{"formula": "ZrSe2S", "sg": "P21/m", "xc": "a calculation of effective masses (r2SCAN on HSE06+D3's structure, without spin-orbit coupling)", "lowest hole effective mass in any crystal direction [m_e]": 0.47, "highest hole effective mass in any crystal direction [m_e]": 5.07, "hole DOS mass [m_e]": 2.67, "energy separation between the highest and second-highest valence bands at the VBM k-point [eV]": 0.16, "minimum splitting between the top two valence bands near the VBM [eV]": 0.03}
{"formula": "LaMgCu₂", "sg": "P6₃/mmc", "xc": "r²SCAN", "formation energy from the elements [eV per atom]": -0.15}
{"formula": "ReTeS", "sg": "F-43m", "xc": "r²SCAN", "net spin moment [μB per atom]": 0.00}
{"formula": "ZnBr3Cl", "sg": "P21/m", "xc": "r2SCAN+rVV10", "static εr": 7.8}
{"formula": "TlCuSe₂", "sg": "I4̄2d", "experiment": "formation enthalpy -97.22 kJ/mol (298 K, EMF with liquid electrolyte)", "xc": "r2SCAN+rVV10", "formation energy from the elements [eV per atom]": -0.28}
{"formula": "Sr₂LaSbO₆", "sg": "P2₁/c", "xc": "r²SCAN", "direction-averaged phonon thermal conductivity of the isotopically pure crystal at 300 K from the Boltzmann transport equation with r2SCAN [W/mK]": 2.26, "four-phonon contribution to the total scattering rate of heat-carrying phonons at 300 K (BTE, r2SCAN) [%]": 13}
{"formula": "LiSrAlP₂", "sg": "P3m1", "xc": "r2SCAN+rVV10", "atomic volume [Å³/atom]": 20.7}
{"formula": "Na₂BeSb", "sg": "R3̄m", "xc": "r²SCAN", "net spin moment [μB per atom]": 0.00}
{"formula": "Tl2SnO3", "sg": "Pnma", "xc": "r2SCAN+rVV10", "formation energy from the elements [eV per atom]": -1.24}
{"formula": "CuFeSe2", "sg": "I-42d", "xc": "HSE06", "theoretical band gap [eV]": 1.41}
{"formula": "Bi₃SCl₇", "sg": "P3m1", "xc": "HSE06", "theoretical direct band gap [eV]": 3.62}
{"formula": "CsBaP", "sg": "P4/nmm", "case": "temperature: 300", "xc": "PET-OMAD, anharmonic (SCPH), static frequency at 300 K (on a structure that the potential relaxed and DFT didn't)", "static-limit frequency of the softest q = 0 optical phonon at 300 K from SCPH with a machine-learned force field [1/cm]": 25}
{"formula": "Ba₂OTe", "sg": "P4/nmm", "case": "gap: HSE06, wavelength: 589, thickness: 500", "xc": "r2SCAN with spin-orbit coupling, by independent particles and with the shift to HSE06's gap, at long wavelengths", "n(0) (IPA, with SOC)": 2.21, "independent-particle birefringence in the long-wavelength limit including SOC": 0.055}
{"formula": "BeIBr", "sg": "Pmm2", "case": "temperature: 300, carriers: holes, doping: 19", "xc": "derived from HSE06 and from r2SCAN's bands with HSE06's correction to the gap (with spin-orbit coupling)", "theoretical E_gap with SO coupling [eV]": 3.45}
{"formula": "ScGaOBr₂", "sg": "Cmcm", "xc": "HSE06", "theoretical direct band gap [eV]": 3.67}
{"formula": "tantalum tetratelluride", "sg": "P4/mcc", "xc": "r²SCAN", "transparency bandwidth above the lowest plasmon energy [eV]": 0.09, "width of the hyperbolic energy window [eV]": 0.09, "C* value in CIELAB colour space": 1, "L* colour parameter": 72, "a*": -1, "b*": 0.00}
{"formula": "LiSrTl", "sg": "P63/mmc", "case": "wavelength: 300, thickness: 10", "xc": "PBEsol, from the optical spectrum", "free-carrier plasma frequency ωp [eV]": 3.44}
{"formula": "Na₄Al₃Ge₃O₁₂Cl sodalite", "experiment": "volume 16.08 Å³/atom (diffraction)", "xc": "r²SCAN", "atomic volume [Å³/atom]": 16.0}
{"formula": "K₂IrTlH₆", "sg": "Fm3̄m", "xc": "r2SCAN+rVV10", "net spin moment [μB per atom]": 0.00}
{"formula": "Sr₂Mg₄Si₃", "sg": "P6̄2m", "xc": "r²SCAN", "D_calc [g/cm^3]": 2.78, "signed distance to the hull of all other phases (positive above) [meV/atom]": -9, "cohesive energy per atom [eV per atom]": 3.11, "N(EF) [per eV per atom]": 0.03}
{"formula": "CsLi2(OH)3", "sg": "P21/m", "xc": "r²SCAN", "net spin moment [μB per atom]": 0.00}
{"formula": "magnesium indium selenide", "sg": "Imma", "xc": "r2SCAN, of the electrons alone, at long wavelengths", "optical birefringence": 0.004, "optical index n": 2.843}
{"formula": "simple cubic arsenic", "experiment": "As (yellow): formation enthalpy 3.53 kcal/mol (298 K, relative to gray As)", "xc": "r²SCAN", "formation energy from the elements [eV per atom]": 0.16}
{"formula": "PrCd₂", "sg": "P6/mmm", "xc": "r²SCAN", "remark": "4f moments left out", "net spin moment [μB per atom]": 0.00}
{"formula": "LaRu4Ir4Ga8", "sg": "I4/mmm", "xc": "PBEsol, at 300 K with vibrations", "PBEsol volume at 300 K including vibrational effects [Å³/atom]": 15.21}
{"formula": "BaAuPb₂Bi", "sg": "I4mm", "xc": "r²SCAN", "atomic volume [Å³/atom]": 32.9}
{"formula": "Cd₂B₅O₉I·H₂O", "sg": "P1", "xc": "PBEsol", "theoretical band gap [eV]": 3.13}
{"formula": "Zn₂V₃IO₁₂", "sg": "P2₁", "xc": "a learned potential, Reuss's bound at 300 K, on a structure that the potential relaxed and DFT didn't", "bulk modulus in the Reuss approximation at 300 K computed with a machine-learned force field [GPa]": 95.5}
{"formula": "BaCdTi₂O₆", "sg": "R3", "xc": "PBEsol, harmonic", "lowest non-acoustic phonon frequency at Γ using the PBEsol functional (negative values denote imaginary modes) [1/cm]": 92, "highest Γ-point phonon frequency without LO-TO splitting (PBEsol) [1/cm]": 776, "lowest cell-doubling zone-boundary phonon frequency from PBEsol (imaginary frequencies given as negative) [1/cm]": 72, "PBEsol minimum phonon frequency ω_min (negative if imaginary, otherwise set to 0) [1/cm]": 0, "upper edge of the PBEsol phonon spectrum [1/cm]": 781, "⟨ωph⟩ from PBEsol [1/cm]": 315}
{"formula": "strontium fluoroberyllate", "sg": "P2₁/c", "case": "temperature: 300", "xc": "Boltzmann equation in PET-MAD, on a structure that the potential relaxed and DFT didn't", "coherence fraction κC/κL at 300 K (MLIP, BTE) [%]": 47, "four-phonon scattering fraction for heat-carrying phonons at 300 K (BTE, MLIP) [%]": 15, "MFP below which phonons contribute 50% of κ_lat at 300 K (ML potential, BTE) [nm]": 2.0}
{"formula": "FeNiP₄", "sg": "P2₁", "xc": "r²SCAN", "D_calc [g/cm^3]": 5.00, "cohesive energy per atom [eV per atom]": 4.22}
{"formula": "Ba₂Au₂Al₆Si₃", "sg": "I4mm", "xc": "r²SCAN", "atomic volume [Å³/atom]": 20.8}